At the DFT (LDA) level, Al2CdSc4Mg (space group #166) (-3% isotropic strain within the (10-10) plane) shows a unit-cell parameter a of 4.835 Å, a unit-cell edge length c of 22.78 Å, a crystal density of 4.116 g/cm3, an average nearest-neighbor distance of 2.836 Å, a shortest Cd–X distance (X in the first shell) of 2.833 Å and a maximum first-shell bond length around cadmium of 2.929 Å.
According to DFT (PBEsol), InScSe3 (space group #119) (+1.5% isotropic strain within the (001) plane) has a unit-cell parameter a of 3.928 Å, a unit-cell edge length c of 17.10 Å, a crystal density of 4.993 g/cm3, an average nearest-neighbor distance of 2.616 Å, a shortest In–X distance (X in the first shell) of 2.552 Å and a maximum first-shell bond length around indium of 2.552 Å.
According to DFT (PBEsol), calcite-type CrBO3 (NM calculation) has a unit-cell parameter a of 4.517 Å, a unit-cell edge length c of 13.98 Å, a crystal density of 4.467 g/cm3 and an average nearest-neighbor distance of 1.500 Å. In the lab, CrBO3 (R-3c) shows a = 4.573, c = 14.23 Å (diffraction).
According to DFT (r2SCAN), SnGeSTe (space group #160) has a unit-cell parameter a of 4.131 Å, a unit-cell edge length c of 21.89 Å, a crystal density of 5.405 g/cm3 and an average nearest-neighbor distance of 2.764 Å.
According to DFT (PBEsol), SrHfBi2Sb4 (space group P4/mmm) has a unit-cell parameter a of 5.176 Å, a unit-cell edge length c of 8.111 Å, a crystal density of 8.947 g/cm3, an average nearest-neighbor distance of 3.226 Å, a shortest Sr–X distance (X in the first shell) of 3.426 Å and a maximum first-shell bond length around strontium of 4.056 Å.
At the PBE+D3(BJ) level, ReW3S4Se4 (space group #156) (pressure: 4 GPa) shows a unit-cell parameter a of 3.162 Å, a unit-cell edge length c of 24.06 Å, a crystal density of 9.421 g/cm3 and an average nearest-neighbor distance of 2.444 Å.
At the DFT (PBEsol) level, Cs2SeBr6 (space group #225) (uniaxial [111] strain of -2.4%) shows a unit-cell parameter a of 10.64 Å, a crystal density of 4.553 g/cm3, an average nearest-neighbor distance of 2.830 Å, a shortest Br–X distance (X in the first shell) of 2.576 Å, a maximum first-shell bond length around bromine of 2.576 Å and a mean ε_trans of 0.613 %.
According to rev-vdW-DF2, HfMoS2Te2 (space group P3m1) has a unit-cell parameter a of 3.492 Å, a unit-cell edge length c of 13.24 Å, a crystal density of 7.052 g/cm3, an average nearest-neighbor distance of 2.596 Å, a shortest Hf–X distance (X in the first shell) of 2.495 Å and a maximum first-shell bond length around hafnium of 2.495 Å.
At the DFT (PBEsol) level, K2ZrWO6 (space group P4/mmm) shows a unit-cell parameter a of 4.021 Å, a unit-cell edge length c of 8.151 Å, a crystal density of 5.662 g/cm3 and an average nearest-neighbor distance of 2.128 Å.
At the DFT (PBE) level, MoVTiN3 (space group #156) (pressure: 3 GPa) shows a unit-cell parameter a of 2.941 Å, a unit-cell edge length c of 7.524 Å, a crystal density of 6.978 g/cm3, an average nearest-neighbor distance of 2.086 Å, a shortest V–X distance (X in the first shell) of 2.032 Å and a maximum first-shell bond length around vanadium of 2.107 Å.
At the DFT (PBE) level, Sn4Ge3 (space group #12) (pressure: 2 GPa) (remark: doubtful) shows a unit-cell parameter a of 13.33 Å, a unit-cell edge length c of 6.683 Å, a shortest Ge–X distance (X in the first shell) of 2.816 Å and a maximum first-shell bond length around germanium of 3.620 Å.
According to DFT (r2SCAN), Zn5Mg3O8 (space group #6) has a unit-cell parameter a of 7.639 Å, a b of 3.255 Å, a unit-cell edge length c of 7.642 Å, a crystal density of 4.628 g/cm3, an average nearest-neighbor distance of 1.967 Å and a conventional-cell β of 94.83 degrees.
At the DFT (PBEsol) level, HgCd4Te5 (space group #82) shows a unit-cell parameter a of 10.27 Å, a unit-cell edge length c of 6.492 Å, a crystal density of 6.252 g/cm3 and an average nearest-neighbor distance of 2.810 Å.
At the DFT (PBEsol) level, LaBiAl2O6 (space group P42/mcm) (at 12 GPa) shows a unit-cell parameter a of 5.213 Å, a unit-cell edge length c of 7.484 Å, a crystal density of 8.129 g/cm3, an average nearest-neighbor distance of 1.981 Å, a shortest La–X distance (X in the first shell) of 2.449 Å and a maximum first-shell bond length around lanthanum of 2.817 Å.
At the DFT (PBEsol) level, orthorhombic LuLaO3 (+0.8% isotropic strain within the (010) plane) shows a unit-cell parameter a of 6.027 Å, a b of 8.270 Å, a unit-cell edge length c of 5.830 Å, a crystal density of 8.272 g/cm3, an average nearest-neighbor distance of 2.236 Å and a shortest La–X distance (X in the first shell) of 2.357 Å.
At the DFT (PBEsol) level, ZrSi2O6 (space group #5) (uniaxial [010] strain of +3.6%) shows a unit-cell parameter a of 9.885 Å, a b of 5.072 Å, a unit-cell edge length c of 5.822 Å, a crystal density of 2.771 g/cm3, an average nearest-neighbor distance of 1.669 Å and a shortest Zr–X distance (X in the first shell) of 1.936 Å.
According to PBE+U, Zn3Ni3FeO8 (space group #166) has a unit-cell parameter a of 6.044 Å and a unit-cell edge length c of 14.71 Å.
According to DFT (r2SCAN), hexagonal epsilon-NbN has a unit-cell parameter a of 2.991 Å, a unit-cell edge length c of 11.18 Å, a crystal density of 8.199 g/cm3 and an average nearest-neighbor distance of 2.211 Å. Experimentally, it has a = 2.956, c = 11.27 Å (NbN I, hexagonal). Experimentally, NbN (NaCl type, Fm-3m) has a density of 8.4 g/cm³.
According to DFT (PBEsol), VNbO5 (space group #8) (pressure: 12 GPa) has a unit-cell parameter a of 12.10 Å, a b of 3.627 Å, a unit-cell edge length c of 3.844 Å, a crystal density of 4.410 g/cm3, an average nearest-neighbor distance of 1.756 Å and a shortest O–X distance (X in the first shell) of 1.606 Å.
At the DFT (PBEsol) level, Zn5HgS6 (space group #156) shows a unit-cell parameter a of 3.835 Å, a unit-cell edge length c of 19.01 Å, a crystal density of 4.939 g/cm3 and an average nearest-neighbor distance of 2.332 Å.
At the PBE+U level, FeCdTe3O8 (space group #5) shows a unit-cell parameter a of 13.19 Å, a b of 5.565 Å, a unit-cell edge length c of 12.16 Å and a conventional-cell β of 96.70 degrees.
At the DFT (PBEsol) level, In4PAs2Sb (space group Pm) (-0.75% biaxial strain in the (001) plane) shows a unit-cell parameter a of 7.472 Å, a b of 4.308 Å, a unit-cell edge length c of 7.566 Å, a crystal density of 5.502 g/cm3, an average nearest-neighbor distance of 2.614 Å and a shortest P–X distance (X in the first shell) of 2.552 Å.
According to DFT (PBEsol), Zn3MgO4 (space group #156) (pressure: 6 GPa) has a unit-cell parameter a of 3.211 Å, a unit-cell edge length c of 20.43 Å, a crystal density of 5.178 g/cm3, an average nearest-neighbor distance of 1.947 Å, a shortest Mg–X distance (X in the first shell) of 1.933 Å and a maximum first-shell bond length around magnesium of 1.955 Å.
At the DFT (PBEsol) level, Ga2PAs (space group Pmn21) (+2.4% uniaxial strain along [010]) shows a unit-cell parameter a of 3.924 Å, a b of 8.041 Å, a unit-cell edge length c of 5.473 Å, a crystal density of 4.718 g/cm3, an average nearest-neighbor distance of 2.389 Å and a shortest Ga–X distance (X in the first shell) of 2.373 Å.
At the DFT (PBEsol) level, YTiGe (space group P4/nmm) (+2.4% biaxial strain in the (001) plane) shows a unit-cell parameter a of 4.108 Å, a unit-cell edge length c of 7.467 Å, a crystal density of 5.520 g/cm3, an average nearest-neighbor distance of 2.825 Å, a shortest Ge–X distance (X in the first shell) of 2.736 Å and a maximum first-shell bond length around germanium of 3.096 Å. Experiment gives unstrained YTiGe (P4/nmm) a = 4.034, c = 7.6 Å (powder X-ray diffraction).
According to DFT (PBE), Mn2CdTe3 (space group #156) (uniaxial [0001] strain of -1%) has a unit-cell parameter a of 4.203 Å, a unit-cell edge length c of 19.95 Å, a crystal density of 6.583 g/cm3, an average nearest-neighbor distance of 2.923 Å, a shortest Cd–X distance (X in the first shell) of 3.027 Å and a maximum first-shell bond length around cadmium of 3.076 Å.
At the DFT (PBEsol) level, GaReBe4 (space group #216) shows a unit-cell parameter a of 6.170 Å, a crystal density of 8.257 g/cm3, an average nearest-neighbor distance of 2.272 Å, a shortest Re–X distance (X in the first shell) of 2.552 Å and a maximum first-shell bond length around rhenium of 2.672 Å.
At the PBE+U level, CoCr2Na3O6 (space group #12) shows a unit-cell parameter a of 13.76 Å, a b of 2.989 Å, a unit-cell edge length c of 6.373 Å and a conventional-cell β of 108.3 degrees.
At the DFT (r2SCAN) level, HfZrO4 (space group Cmmm) shows a unit-cell parameter a of 6.842 Å, a b of 6.858 Å, a unit-cell edge length c of 3.233 Å, a crystal density of 7.306 g/cm3 and an average nearest-neighbor distance of 2.085 Å.
At the DFT (PBEsol) level, Ni4HfZrSi4 (space group Cmmm) shows a unit-cell parameter a of 5.266 Å, a b of 9.613 Å, a unit-cell edge length c of 5.264 Å, a crystal density of 7.688 g/cm3, an average nearest-neighbor distance of 2.369 Å and a shortest Zr–X distance (X in the first shell) of 2.872 Å.
At the DFT (PBEsol) level, Pb3Si5 (space group #38) shows a unit-cell parameter a of 3.947 Å, a b of 8.609 Å, a unit-cell edge length c of 12.46 Å, a crystal density of 5.979 g/cm3 and an average nearest-neighbor distance of 2.481 Å.
At the DFT (PBE) level, NiW2BP2 (space group #12) shows a unit-cell parameter a of 12.45 Å, a b of 3.216 Å, a unit-cell edge length c of 8.151 Å and a conventional-cell β of 104.2 degrees.